First-principles data

Crystal	Space group	System	Functional	Remark	Result	experiment
ordered Hf0.8Zr0.2C	I4/mmm	biaxially strained by +1.5% in the (001) plane, cell otherwise fixed	GGA-PBE	-	mean distance to the nearest neighbour 2.323 Å; shortest distance from Zr to its first shell of neighbours 2.348 Å; longest distance from Zr to its first shell of neighbours 2.365 Å	-
Co1 Fe1	R-3m	-	r²SCAN	doubtful: it includes the strain energy of another functional's geometry	energy relative to the P21/m structure 141.2 meV/atom	-
ZrC	R3m	-	MACE-MPA-0 (machine-learned potential)	-	volume 16.2 Å³ per atom	ZrC (Fm-3m): volume = 12.98 Å³/atom (298 K, diffraction)
Ca1 Ga5	F-43m	at p = 1 GPa	WC	-	volume 19.4 Å³ per atom	-
Sc2ZrAs2S2	Pmmm	-3% biaxial strain in the (010) plane	LDA	-	volume 19.2 Å³ per atom	-
Cu2 Ni1 Zn1	P4/mmm	at p = 1.5 GPa	GGA-PBEsol	-	resistivity times mean free path, ρλ (in the basal plane) 9.416 10⁻¹⁶ Ω m²; resistivity times mean free path, ρλ (along c) 18.33 10⁻¹⁶ Ω m²	-
RhCo	Fd-3m	-	r²SCAN	doubtful: it includes the strain energy of another functional's geometry	formation energy 0.07 eV per atom	-
Ni6GeSi	P4/mmm	-1.2% biaxial strain in the (001) plane	GGA-PBEsol	-	energy relative to the unstrained cell 3.223 meV/atom; mean in-plane stress, positive in tension -4.185 GPa	-
6H-SiC	-	biaxially strained by +2.4% in the (11-20) plane, cell otherwise fixed	GGA-PBEsol	doubtful	energy relative to the unstrained cell 20.43 meV/atom	-
TaNbO5	C2/m	-2.4% uniaxial strain along [010]	r²SCAN	-	calculated smallest direct gap 2.830 eV	-
ScInN2	R-3m	at 8 GPa	r²SCAN	-	calculated band gap 2.29 eV	-
ordered AlSe0.5S0.5	Pmn21	-	GGA-PBE	-	hole mass (harmonic mean over directions) 0.871 m_e	-
ordered YTa0.5Nb0.5O4	C2	-1.2% [100] uniaxial strain	MACE-MPA-0 (machine-learned potential)	-	energy relative to the unstrained cell 0.966 meV/atom; uniaxial stress, positive in tension -2.064 GPa	-
cubic perovskite YAlO3	-	at p = 5 GPa	GGA-PBEsol	-	mean electron effective mass 0.44 electron masses	-
1T-TiSe2	P-3m1	biaxially strained by +2% in the (0001) plane, cell otherwise fixed	r²SCAN	-	density of states within about 0.2 eV of the Fermi level 0.198 states/eV per atom; mean Fermi velocity 2.603 10⁵ m/s	-
As1 F1 V1	Cmmm	-	MACE-MPA-0 (machine-learned potential)	not the ground state	volume 17.6 Å³ per atom	-
LaBiAl2O6	R3	-	LDA	-	mean electron effective mass 0.31 electron masses	-
ZnSiN2	P21/c	-1.5% biaxial strain in the (001) plane, other dimensions held	PBE+U	doubtful	hole mass (harmonic mean over directions) 1.143 m_e	-
Hg1 Mg2 Se1 Te2	P3m1	-	r²SCAN	-	mean electron effective mass 0.12 electron masses	-
Sn3CdO4	C2/m	+1.2% biaxial strain in the (001) plane	LDA	-	calculated smallest direct gap 0.999 eV	-
Al1 As1 B1 N1	P3m1	-	LDA	-	hole mass (harmonic mean over directions) 0.324 m_e; shear modulus (Hill average) 108.6 GPa; Young's modulus (Hill average) 264.3 GPa; elastic constant C11 347.0 GPa; elastic constant C12 74.90 GPa	-
Mn3SnAs	R-3m	-	MACE-MPA-0 (machine-learned potential)	not the ground state; doubtful: it relaxed to a cell whose proportions differ from the given one's by over 8%	bulk modulus 69 GPa	-
Ge1 Si11	P3m1	-	GFN1-xTB (tight binding)	-	hole mass (harmonic mean over directions) 0.292 m_e; shear modulus (Hill average) 45.17 GPa; Young's modulus (Hill average) 114.7 GPa; elastic constant C11 150.0 GPa; elastic constant C12 53.37 GPa	-
Hf2 S6 Zr1	-	isolated sheet, in-plane strain: -1%, biaxial	GGA-PBE	-	electron affinity 5.24 eV	-
O1 Sr1 Te1 Zn1	Cmcm	keeping the SrNiOTe lattice	GGA-PBEsol	-	density of states within about 0.2 eV of the Fermi level 0.196 states/eV per atom	-
ordered Ba0.5Sr0.5TiO3	Amm2	+1% [100] uniaxial strain	rigid-ion Morse (force field)	doubtful	volume 12.5 Å³ per atom	-
ordered Ba0.5Ca0.5TaO3	P4/mmm	at p = 10 GPa	HSEsol	-	calculated band gap 0.00 eV	-
C1 Hf1 N1 Zr1	R3m	+2% equibiaxial strain in (0001)	GGA-PBE	-	lattice constant a 3.335 Å; lattice constant c 15.85 Å; density 9.651 g/cm³; mean distance to the nearest neighbour 2.323 Å; shortest distance from Hf to its first shell of neighbours 2.313 Å; longest distance from Hf to its first shell of neighbours 2.326 Å	-
Heusler MnPd2Sb	Fm-3m	+1.6% [001] uniaxial strain	GGA-PBEsol	-	calculated band gap 0.00 eV	-
Sr3ZrTi2O9	P-3m1	-3% uniaxial strain along [0001]	LDA	-	lattice constant a 5.615 Å; lattice constant c 6.635 Å; density 5.443 g/cm³; mean distance to the nearest neighbour 2.091 Å; shortest distance from Sr to its first shell of neighbours 2.731 Å; longest distance from Sr to its first shell of neighbours 2.808 Å	-
As1 Ga6 N5	P31m	-1.2% equibiaxial strain in (0001)	GGA-PBEsol	-	calculated smallest direct gap 1.027 eV	-
Al2 Ni1 Pt1	P4/mmm	+1.12% shear, axes [010] and [001]	GGA-PBEsol	-	lowest optical phonon at the zone centre (negative if imaginary) 110.3 cm⁻¹	-